{"compound": "Ag3O", "space_group": "#162", "measured": "volume = 15.16 Å³/atom (diffraction)", "method": "r2SCAN meta-GGA", "mean atomic volume [Å^3/atom]": 15.2}
{"compound": "Al2CO", "space_group": "#187", "method": "r2SCAN meta-GGA", "mean atomic volume [Å^3/atom]": 10.4}
{"compound": "Ta4PdSi", "space_group": "P4/mcc", "method": "r2SCAN meta-GGA", "mean atomic volume [Å^3/atom]": 16.6}
{"compound": "Cs2SnGeF6", "space_group": "Pm", "method": "rev-vdW-DF2", "mean atomic volume [Å^3/atom]": 23.4}
{"compound": "NaSrP", "space_group": "P-62m", "method": "LAK", "mean atomic volume [Å^3/atom]": 25.4}
{"compound": "GaI3", "space_group": "#12", "measured": "GaI3 (P21/c): volume = 41.08 Å³/atom (diffraction)", "method": "r2SCAN+D4", "mean atomic volume [Å^3/atom]": 44.8}
{"compound": "LaCo2Zn3", "space_group": "#191", "method": "DFT (PBE)", "mean atomic volume [Å^3/atom]": 16.4}
{"compound": "BaAg2PbS3", "space_group": "#11", "method": "HSE06 hybrid DFT", "mean atomic volume [Å^3/atom]": 25.1}
{"compound": "ScFe3B2", "space_group": "P6/mmm", "method": "r2SCAN meta-GGA", "mean atomic volume [Å^3/atom]": 10.7}
{"compound": "Au2IBr", "space_group": "R3", "method": "optB86b-vdW", "mean atomic volume [Å^3/atom]": 33.9}
{"compound": "KFeBr3", "space_group": "#62", "method": "r2SCAN+rVV10", "mean atomic volume [Å^3/atom]": 26.9}
{"compound": "Cs2FeH5", "space_group": "#12", "method": "r2SCAN meta-GGA", "mean atomic volume [Å^3/atom]": 17.7}
{"compound": "alpha-NaOH", "space_group": "Cmcm", "measured": "NaOH (P21/m): volume = 10.98 Å³/atom (diffraction)", "method": "DFT (PBE)", "mean atomic volume [Å^3/atom]": 11.4}
{"compound": "LuPaIr2", "space_group": "#14", "method": "r2SCAN meta-GGA", "mean atomic volume [Å^3/atom]": 20.4}
{"compound": "NaBaSb", "space_group": "P-62m", "method": "r2SCAN+rVV10", "mean atomic volume [Å^3/atom]": 34.9}
{"compound": "YFe4Ge2", "space_group": "#58", "method": "r2SCAN meta-GGA", "mean atomic volume [Å^3/atom]": 15.1}